With DFT (r2SCAN), we obtain for CdSn₂S₃ (I4/mmm, #139) (I4mm ordering) a V/N of 23.8 Å3/atom.

Calculations on In2Se (Pnnm) (at 4 GPa) with DFT (PBEsol) yield a V/N of 24.9 Å3/atom.

Calculations on NiPt₄Co₅ (P3m1, #156) with EAM (force field) yield a V/N of 12.6 Å3/atom.

Calculations on Fe₂As₂N₃Br₃ (P1, #1) with rVV10 yield a V/N of 22.2 Å3/atom.

Calculations on ZrHf₂O (Cc, #9) with MACE-MPA-0 (machine-learned potential) yield a V/N of 17.5 Å3/atom.

With DFT (PBEsol), we obtain for Ti₃TaC₂Ge₂ (Pmm2, #25) (uniaxially strained by +1.6% along [001]) a V/N of 14.1 Å3/atom.

With DFT (PBEsol), we obtain for Sn₆AgAu₂ (C2/m, #12) a V/N of 23.4 Å3/atom.

Calculations on AgPSe (Pnma, #62) ((001) biaxial strain, ε = -0.8%) with DFT (r2SCAN) yield a V/N of 22.5 Å3/atom.

With PET-MAD-S 1.6 (machine-learned potential), we obtain for SnCdAs₂ (Cm, #8) a V/N of 28.6 Å3/atom.

With SevenNet-0 (machine-learned potential), we obtain for Pt₇Ru₂ (P3̄1m, #162) a V/N of 15.4 Å3/atom.

As measured, unstrained C4H4N8O2 (P21/c) has a volume of 10.03 Å³/atom (153 K, diffraction). With HSE06+D3, we obtain for C₄H₄N₈O₂ (P2₁/c, #14) (uniaxially strained by -1.2% along [001]) a V/N of 10.1 Å3/atom.

Calculations on Ca₂TeSO₈ (P4̄m2, #115) with DFT (PBEsol) yield a V/N of 28.8 Å3/atom.

In experiments on unstrained C13H12N2O2 (P-1), the volume is 10.06 Å³/atom (298 K, diffraction). Calculations on C13H12N2O2 (P-1) (+1.6% biaxial strain in the (001) plane) with r²SCAN+D4 yield a V/N of 9.5 Å3/atom.

With SCAN+rVV10, we obtain for Ru3Si (Fm-3m) a V/N of 13.3 Å3/atom.

Calculations on Hf4N3 (C2/m) with hybrid DFT (HSE06) yield a V/N of 13.2 Å3/atom.

In experiments on As2S3 (P-1) at ambient pressure, the volume is 24.42 Å³/atom (diffraction). Calculations on anorpiment (As₂S₃) (P = 1 GPa) with PBEsol+D3(BJ) (remark: doubtful: it relaxed to a cell whose proportions differ from the given one's by over 8%) yield a V/N of 20.5 Å3/atom.

Calculations on ordered Mg₀.₅Hg₀.₅SnP₂ (I4̄, #82) with PET-OMAD-S (machine-learned potential) yield a V/N of 24.8 Å3/atom.

Calculations on ZnCe₃N (P4/mmm, #123) with SCAN+rVV10 yield a V/N of 20.7 Å3/atom.

Calculations on In₃Ba (Pm3̄m, #221) with DFT (r2SCAN) yield a V/N of 31.2 Å3/atom.

Calculations on Bi₂Cu₃KRb₂ (R3̄m, #166) with DFT (r2SCAN) yield a V/N of 31.7 Å3/atom.

With DFT-LDA, we obtain for AlSCl (P2₁/m, #11) a V/N of 22.2 Å3/atom.

With hybrid DFT (HSE06), we obtain for CdAg₂SiSe₂Te₂ (Cm, #8) a V/N of 28.7 Å3/atom.

With DFT (PBEsol), we obtain for BiAg₆Au₂ (Immm, #71) a V/N of 18.1 Å3/atom.

With DFT (r2SCAN), we obtain for CuSc₂O₄ (I4/mmm, #139) a V/N of 10.7 Å3/atom.